With PBEsol, we obtain for Ba$_{2}$Zn$_{2}$SiGe (P$\bar{6}$m2, hexagonal) (remark: without LO-TO splitting) a highest-frequency Γ mode without LO–TO splitting of 255 cm^-1.

Calculations on PbGe$_{5}$ (P$\bar{4}$m2, tetragonal) with r²SCAN (remark: without LO-TO splitting) yield a highest-frequency Γ mode without LO–TO splitting of 273 cm^-1.

With PET-MAD-S 1.6 (machine-learned potential), we obtain for Si$_{3}$GeC$_{6}$ (Cm, monoclinic) ((100) plane strained biaxially by +1.5%) (remark: without LO-TO splitting) a highest-frequency Γ mode without LO–TO splitting of 961 cm^-1.

Calculations on Mg$_{3}$HgS$_{4}$ (P$\bar{4}$3m, cubic) with PET-OMAD-S (machine-learned potential) (remark: without LO-TO splitting) yield a highest-frequency Γ mode without LO–TO splitting of 342 cm^-1.

Calculations on Ba2Zn2AsSbF2 (P4mm) with r²SCAN (remark: without LO-TO splitting) yield a highest-frequency Γ mode without LO–TO splitting of 261 cm^-1.

With HSE06, we obtain for zinc-blende SrO (F-43m) (remark: without LO-TO splitting) a highest-frequency Γ mode without LO–TO splitting of 323 cm^-1. Experiment gives SrO (Fm-3m) a highest zone-centre phonon of 227 cm⁻¹ (infrared dielectric response).

With PET-MAD-S 1.6 (machine-learned potential), we obtain for VWP$_{2}$ (Pmc2$_{1}$, orthorhombic) (remark: without LO-TO splitting) a highest-frequency Γ mode without LO–TO splitting of 417 cm^-1.

With PBEsol, we obtain for Ti$_{2}$Zn (P$\bar{6}$2m, hexagonal) (remark: without LO-TO splitting) a highest-frequency Γ mode without LO–TO splitting of 321 cm^-1.